Calculated properties

Formula, Symmetry, Case, Theory, Result, measured
tetragonal Hf2Pd, I4/mmm, -, DFT (PBE), net magnetization 0.00 Bohr magnetons per atom, -
surface of H2N–Si–O–Si–CN dimers strained by +0.5%, -, -, "Quantum ESPRESSO (PBE, equivalent core)", N 1s chemical shift -0.20 eV; Si 2p core-level shift of the left atom 1.39 eV; 2p core-level shift (CLS) of the right-hand silicon atom 1.61 eV, -
YThN2, I41/amd, (105) surface, r2SCAN meta-GGA, electron work function 2.30 eV, -
monoclinic Cd(H2PO2)2, C2/c, -, r2SCAN+rVV10, atomic volume 11.7 Å³/atom, "volume 12.05 Å³/atom (293 K, diffraction)"
"CuGaSe2 doped to 10^18.5 cm⁻³ with zinc, grown at 950 °C in 10^−2 bar of hydrogen with anion and copper shares of 1 and 1 respectively, and subsequently annealed at 400 °C", -, -, our DFT code (r2SCAN), acceptor ionization energy 0.0408 eV, -
tetragonal KCoO2, I-42d, -, r2SCAN+U, atomic volume 14.8 Å³/atom, KCoO2 (P4/nmm): volume 14.36 Å³/atom (diffraction)
monoclinic Rb2Cd2O3, C2/m, -, r2SCAN+rVV10, net magnetization 0.00 Bohr magnetons per atom, -
trigonal TiTeSe, P3m1, -, rev-vdW-DF2, crystal density 5.69 g/cm³; formation energy ΔE_cp relative to the most competing phases 11 meV atom⁻¹; total density of states (TDOS) at E_F 0.46 per eV per atom, "TiTeSe (CdI2 type, P-3m1): density 5.79 g/cm³ (X-ray diffraction)"